{"formula": "Na₂ZnSiTe₄", "sg": "I4̄, No. 82", "xc": "SCAN+rVV10", "calculated min. direct gap [eV]": 2.164}
{"formula": "Hf₂PtSe₃STe₂", "sg": "Cm, No. 8", "xc": "r²SCAN+D3(BJ)", "volume [Å^3/atom]": 25}
{"formula": "Ba₂MgBi₂", "sg": "Cmc2₁, No. 36", "xc": "AM05", "remark": "doubtful: it includes the strain energy of another functional's geometry", "ΔHf [eV/atom]": -0.8}
{"formula": "ordered Lu₂Se₂.₅S₀.₅", "sg": "Pm, No. 6", "xc": "PET-MAD-S 1.6 (machine-learned potential)", "ΔHf [eV/atom]": -2.1}
{"formula": "arsenic triselenide", "sg": "P3̄m1, No. 164", "case": "pressurized to 4 GPa", "xc": "vdW-DF2", "volume [Å^3/atom]": 25, "lab value": "As2Se3 (P21/c) at ambient pressure: volume = 25.93 Å³/atom (diffraction)"}
{"formula": "CdSnPAs", "sg": "I2₁2₁2₁, No. 24", "case": "(100) plane strained biaxially by +1%", "xc": "r²SCAN+D3(BJ)-ATM", "strain energy per atom [meV per atom]": 1.282, "mean in-plane stress σ∥ (positive = tensile) [GPa]": 0.767}
{"formula": "chalcopyrite cadmium tin phosphide", "xc": "r²SCAN", "frequency of the lowest Γ-point optical mode (negative values denote imaginary frequencies) [1/cm]": 59.72, "mean κ_lat (T = 300 K) [W/m-K]": 18.08, "phonon thermal conductivity κph in the plane normal to c at 300 K [W/m-K]": 17.80, "c-axis phonon thermal conductivity κph at T = 300 K [W/m-K]": 18.64, "isotopically pure lattice thermal conductivity κ_pure at 300 K, averaged over x, y and z [W/m-K]": 19.01, "lab value": "thermal conductivity = 14 W/(m K) (chalcopyrite, 300 K)"}
{"formula": "Cd3SnSe4", "sg": "I-42m", "case": "+2% uniaxial strain along [100]", "xc": "mBEEF", "volume [Å^3/atom]": 32}
{"formula": "W5Fe", "sg": "P4/mmm", "xc": "r²SCAN", "remark": "without LO-TO splitting", "top zone-centre optical mode [1/cm]": 255}
{"formula": "Sc₃CoAl₄", "sg": "Im3̄m, No. 229", "xc": "r²SCAN", "net magnetization [μ_B/atom]": 0.3}
{"formula": "NbRuPdCu", "sg": "Pmmm, No. 47", "xc": "GGA-PBEsol", "ΔHf [eV/atom]": -0.2}
{"formula": "Ga₅P₃AsSb", "sg": "R3m, No. 160", "xc": "GFN1-xTB (tight binding)", "elastic stiffness coefficient c44 [GPa]": 25.70, "νH": 0.310, "empirically estimated Vickers hardness [GPa]": 4.161, "longitudinal wave velocity of the polycrystalline aggregate [km s⁻¹]": 4.758, "transverse wave speed cT in a polycrystalline solid [km s⁻¹]": 2.498, "elastic Debye temperature θD [K]": 288.4}
{"formula": "Mg₅Ti₃", "sg": "I4/mmm, No. 139", "xc": "GGA-PBEsol", "elastic stiffness coefficient c33 [GPa]": 82.83, "elastic stiffness coefficient c44 [GPa]": 57.77, "νH": 0.326}
{"formula": "FrCsPb₂F₆", "sg": "Fm3̄m, No. 225", "case": "(111) plane strained biaxially by -1.6%", "xc": "GGA-PBEsol", "calculated Eg [eV]": 2.5}
{"formula": "BaCu₂O₂", "sg": "I4₁/amd, No. 141", "xc": "LC-ωPBE", "calculated Eg [eV]": 7.5}
{"formula": "ZrGeSb", "sg": "P4/nmm, No. 129", "xc": "r²SCAN", "unit-cell parameter a [Å]": 3.822, "cell length c [Å]": 8.704, "crystallographic density Dx [g/cm³]": 7.459, "avg. NN distance rNN [Å]": 2.853, "mean Zr–neighbor distance (9 nearest neighbors) [Å]": 2.952}
{"formula": "TaW₃Mo₄", "sg": "Pmm2, No. 25", "xc": "PET-OMAD-S (machine-learned potential)", "remark": "without LO-TO splitting", "top zone-centre optical mode [1/cm]": 251}
{"formula": "Cd₄ZnSeTe₄", "sg": "I4̄m2, No. 119", "case": "(001) plane strained biaxially by -0.75%", "xc": "PET-MAD-S 1.6 (machine-learned potential)", "remark": "without LO-TO splitting", "top zone-centre optical mode [1/cm]": 188}
{"formula": "BaAgI₃", "sg": "C2/m, No. 12", "xc": "vdW-DF3-opt2", "remark": "doubtful: it includes the strain energy of another functional's geometry", "ΔHf [eV/atom]": -1.4}
{"formula": "LiSc₂NbO₆", "sg": "R3, No. 146", "xc": "GGA-PBEsol", "total (electronic + ionic) dielectric constant": 21}
{"formula": "TiNbAl₆", "sg": "C2/m, No. 12", "xc": "GGA-PBEsol", "resistivity ρ at 300 K [μΩ·cm]": 18}
{"formula": "MgCd₃S₂Se₂", "sg": "R3m, No. 160", "xc": "r²SCAN", "ΔHf [eV/atom]": -1.0}
{"formula": "CaAlGa₃", "sg": "I4̄m2, No. 119", "xc": "GGA-PBEsol", "ΔHf [eV/atom]": -0.4}
{"formula": "PtGeTe", "sg": "P2₁3, No. 198", "xc": "optB88-vdW", "volume [Å^3/atom]": 22}